Calculated properties

In experiments on CuHf2 (I4/mmm), the volume is 18.64 Å³/atom (diffraction). SevenNet-l3i5 (machine-learned potential) predicts that CuHf2 [C2/m] (remark: doubtful: it relaxed to a cell whose proportions differ from the given one's by over 8%) has an atomic volume of 18.9 Å3/atom.
Stillinger-Weber (force field) predicts that ordered Hg0.5Zn0.5Se0.5Te0.5 [P3m1] has an atomic volume of 28.2 Å3/atom.
Stillinger-Weber (force field) gives Cd3S2Se [P3m1] an atomic volume of 25.8 Å3/atom.
PET-OMat-S (machine-learned potential) predicts that LaY3Se4 [Pm-3m] has an atomic volume of 25.2 Å3/atom.
LDA predicts that ordered Ba0.5Sr0.5Hf0.5Zr0.5O3 [Pmmm] has an atomic volume of 13.9 Å3/atom.
r²SCAN+D3(BJ) gives WSTe [R3m] an atomic volume of 21.4 Å3/atom.
In experiments on SrTiO3 (Pm-3m), the volume is 11.91 Å³/atom (diffraction). rigid-ion Morse (force field) gives strontium titanium trioxide [P4mm] (remark: doubtful) an atomic volume of 12.1 Å3/atom.
PBE predicts that Ag4In3Sn [Pmm2] has an atomic volume of 22.1 Å3/atom.
rigid-ion Morse (force field) predicts that Ba2SrCo3O6 [C2] has an atomic volume of 16.6 Å3/atom.
PBE gives Ca2F3Br [R3m] an atomic volume of 18.6 Å3/atom.
optB88-vdW gives ordered Ga0.5In1.5O3 [R3] an atomic volume of 12.4 Å3/atom.
Experimentally, InTe (Fm-3m) has a volume of 29.22 Å³/atom (diffraction). PET-OMat-S (machine-learned potential) predicts that indium(II) telluride [Fm-3m] has an atomic volume of 31.1 Å3/atom.
In the lab, AuSn4 (Aea2) shows a volume of 24.84 Å³/atom (diffraction). SevenNet-0 (machine-learned potential) predicts that η-AuSn4 [Ccce] has an atomic volume of 26.5 Å3/atom.
PBEsol gives Y2Sc2In2GaN7 [Imm2] an atomic volume of 12.3 Å3/atom.
PBEsol gives Y3InAs2Br6 [Fmmm] an atomic volume of 30.0 Å3/atom.
PET-OMAD-S (machine-learned potential) gives TiMoAl4 [C2/m] an atomic volume of 15.1 Å3/atom.